Calculated properties

| compound | space group | theory | remark | ΔEf [eV per atom] | experimental value |
|---|---|---|---|---|---|
| monoclinic InSb3S2Se2Te2 | Cm, no. 8 | rev-vdW-DF2 | - | -0.31 | - |
| monoclinic Au5Co | C2/m, no. 12 | DFT (r2SCAN) | - | 0.09 | - |
| orthorhombic GaScGe | Cmcm, no. 63 | MS1 | doubtful: it includes the strain energy of another functional's geometry | -0.58 | - |
| SrCo6As2 | P4/mmm | DFT (PBEsol) | - | -0.25 | - |
| Ti2NbSe3Te3 | P3m1 | r2SCAN+rVV10 | - | -0.95 | - |
| ZrAuSb | Pnma | MS-PBEl | - | -0.55 | - |
| Fe7Pb | I4/mmm | DFT (PBEsol) | - | 0.21 | - |
| rhombohedral Sn2Pb2MgSe5 | R3m, no. 160 | revTPSS | doubtful: it includes the strain energy of another functional's geometry | -0.67 | - |
| tetragonal Co4WTa5 | P4/mmm, no. 123 | r2SCAN+rVV10 | doubtful: a missing or small moment may come from starting with too little spin, or none | 0.02 | - |
| rhombohedral PbBaSeTe | R3m, no. 160 | PET-MAD-S 1.6 (machine-learned potential) | - | -1.41 | - |
| hexagonal NbBaO3 | P63/mmc, no. 194 | DFT (PBEsol) | - | -2.96 | - |
| cubic Cu4NbMg | F-43m, no. 216 | MS0 | - | 0.04 | - |
| CoRu2Cu | P4/mmm | PET-OMat-S (machine-learned potential) | - | 0.27 | - |
| monoclinic HgPbSe2 | C2/m, no. 12 | OFR2 | doubtful: it includes the strain energy of another functional's geometry | -0.36 | - |
| rhombohedral ordered In0.75Al0.25Sb0.375As0.625 | R3m, no. 160 | SOGGA | - | -0.09 | - |
| L21 SnCo2Mn | - | RPA@PBEsol | doubtful: it includes the strain energy of another functional's geometry | -0.16 | formation enthalpy -62.5 kJ/mol (give or take 0.029, at 298 K, by direct synthesis calorimetry) |
| La2PdCuSi4 | Amm2 | DFT (PBEsol) | - | -0.81 | - |
| Zn2Ni12CuAg | Cmmm | DFT (PBEsol) | - | 0.00 | - |
| monoclinic Al3HfC2N2 | C2/m, no. 12 | hybrid DFT (HSE06) | - | -0.41 | - |
| monoclinic FeTe3 | P21/m, no. 11 | MS-PBEl | doubtful: it includes the strain energy of another functional's geometry | 0.04 | - |
| CuCPS | Cm | DFT (LDA) | doubtful: it includes the strain energy of another functional's geometry | 0.52 | - |
| tetragonal Ag6AuZnSc4 | I4mm, no. 107 | hybrid DFT (HSE06) | - | -0.39 | - |
| tetragonal TlNa2SbO4 | I-42m, no. 121 | LAK | - | -1.65 | - |
| orthorhombic CuBaSi2 | Cmcm, no. 63 | PET-OMat-S (machine-learned potential) | - | -0.25 | - |